Computed values

* monoclinic TaSb3O8 in Pc: r²SCAN+rVV10 calculated density 7.10 g/cm^3, energy relative to the most stable decomposition products 0 meV atom⁻¹, cohesive energy E_c 5.27 eV atom⁻¹
* monoclinic CaLaGa3S7 in P2_1: HSE theoretical E_g 3.32 eV
* LaScS3 in Pnma: r²SCAN bulk modulus B 79 GPa
* orthorhombic Cu2CdIn2Se5 in C222_1: r²SCAN calculated density 5.65 g/cm^3, energy relative to the most stable decomposition products 5 meV atom⁻¹, cohesive energy E_c 3.22 eV atom⁻¹
* Tm(SeO3)F in P21/c: G₀W₀@r²SCAN (remark: 4f levels left out) theoretical E_g,dir − E_g (G0W0, no excitonic effects) 0.16 eV
* orthorhombic SiTe in Cmc2_1, scheme: MBD-FI, parts: layers: HSE06+TS (on r²SCAN+rVV10's structures) exfoliation energy from HSE06 with the Tkatchenko–Scheffler correction 18.2 meV Å⁻²
* argyrodite Cu8SiS6: r²SCAN volume per atom 15.4 Å³ per atom
* rhombohedral Ti6VO12 in R-3, (3-1-21) face: r²SCAN γ_surf 1.13 J/m²
* tetragonal CdZn3Te4 in I-42m: r²SCAN net magnetization 0.00 μ_B/atom
* tetragonal Mg3MnTe4 in P-4m2: Boltzmann equation in r²SCAN Wigner coherence term as a fraction of the total lattice thermal conductivity at room temperature (r2SCAN, Boltzmann transport) 0.63 %, mean relative phonon linewidth at room temperature (BTE, r2SCAN) 0.90 %
* monoclinic CaLaMnNbO6 in P2_1, temperature: 300: r²SCAN+U r2SCAN+U BTE 4ph share of heat-carrying phonon scattering at room temperature 8.3 %, thermal-conductivity-weighted median phonon mean free path Λ_50 at room temperature (Boltzmann transport, r2SCAN with Hubbard U) 35.7 nm
* hexagonal MoTe2 in P6_3/mmc: HSE06+D3 theoretical E_g^dir 1.34 eV, calculated density 8.48 g/cm^3, energy relative to the most stable decomposition products -120 meV atom⁻¹; vs experiment: smallest direct gap 1.03 eV (room-temperature photoluminescence), density 7.8 g/cm³ (2H (α))
* orthorhombic Sc3HfSi8 in Pmm2, (112) face: r²SCAN γ_surf 1.47 J/m²
* monoclinic Cu2SiSe3 in Cc: strained cells' stresses (r²SCAN) P-wave modulus M as provided to AMSET 114 GPa
* cubic Pt3Au in Pm-3m: r²SCAN ΔE_f 0.05 eV atom⁻¹
* chalcopyrite CuInTe2: r²SCAN+rVV10 phononic thermal conductivity κ_ph parallel to the crystallographic a axis at room temperature from the BTE at the r2SCAN level 8.20 W/(m·K), κ_lat,b (300 K, BTE, r2SCAN) 8.20 W/(m·K), r2SCAN BTE lattice thermal conductivity along c at room temperature 8.04 W/(m·K), Λ_50 at room temperature (phonon BTE, r2SCAN) 139.0 nm, κ_L (avg., isotopically pure, 300 K, r2SCAN-BTE) 8.25 W/(m·K), 4ph scattering rate Γ_4ph normalised by the total rate for heat-carrying modes at room temperature (BTE with r2SCAN force constants) 18.6 %; vs experiment: thermal conductivity 4.9 W/(m K) (chalcopyrite, 300 K)